MnFeAs in F-43m; r2SCAN (remark: doubtful); largest local magnetic moment (spin contribution) 3.532 Bohr magnetons; vs experiment: MnFeAs (P4/nmm): ordered moment = 3.6 μB (for Mn, neutron diffraction)
Cd2CuP2O8 in P-1; HISS; largest local magnetic moment (spin contribution) 0.801 Bohr magnetons
NpOSe in No. 129; HSEsol; largest local magnetic moment (spin contribution) 2.751 Bohr magnetons
MnSe in P63/mmc, (11-20) surface, 9.4 Å film; HSE06 (remark: not the ground state); largest local magnetic moment (spin contribution) 4.413 Bohr magnetons
manganese gallium selenide in No. 82; r2SCAN; largest local magnetic moment (spin contribution) 4.436 Bohr magnetons; vs experiment: ordered moment = 4.8 μB (for Mn, neutron powder diffraction at 4.2 and 3 K)
AgFeI₄ in No. 82; r2SCAN (remark: not the ground state); largest local magnetic moment (spin contribution) 3.703 Bohr magnetons
KH₂N in No. 18, neutral H monovacancy (V_H), 32-atom cell; HSE06 (remark: doubtful: the result may have an error that comes from the set-up or the analysis); largest local magnetic moment (spin contribution) 0.290 Bohr magnetons
In₅Ga₂AsSb₆ in No. 8, neutral Ga monovacancy (V_Ga) (next to 1 As and 3 Sb), 42-atom cell; GAM; largest local magnetic moment (spin contribution) 0.116 Bohr magnetons
Si₂CN₄ in No. 41, Mn substitutional on Si (Mn_Si), 25% Mn; r2SCAN (remark: doubtful: two programs disagree under PBEsol); largest local magnetic moment (spin contribution) 2.858 Bohr magnetons
Sr₂GdRuO₆ in No. 14; r2SCAN (remark: not the ground state); largest local magnetic moment (spin contribution) 6.904 Bohr magnetons
CrGaB2O6 in R-3; PBEsol+U; largest local magnetic moment (spin contribution) 2.918 Bohr magnetons
praseodymium arsenate in No. 88; rMS-RPBEl; largest local magnetic moment (spin contribution) 1.885 Bohr magnetons
uranium oxysulfide in No. 129; SCAN+rVV10; largest local magnetic moment (spin contribution) 2.053 Bohr magnetons; vs experiment: ordered moment = 1.9 μB (for U, neutron diffraction)
(100) RbMoPO₅Cl surface in No. 129, 12.9 Å film; r2SCAN; largest local magnetic moment (spin contribution) 0.881 Bohr magnetons
Zn₂HfO₄ in No. 74, neutral Hf monovacancy (V_Hf), 28-atom cell; r2SCAN (remark: doubtful); largest local magnetic moment (spin contribution) 0.743 Bohr magnetons
(112̄0) KVSe₂ surface in No. 194, 3.5 Å film; HSE06; largest local magnetic moment (spin contribution) 2.017 Bohr magnetons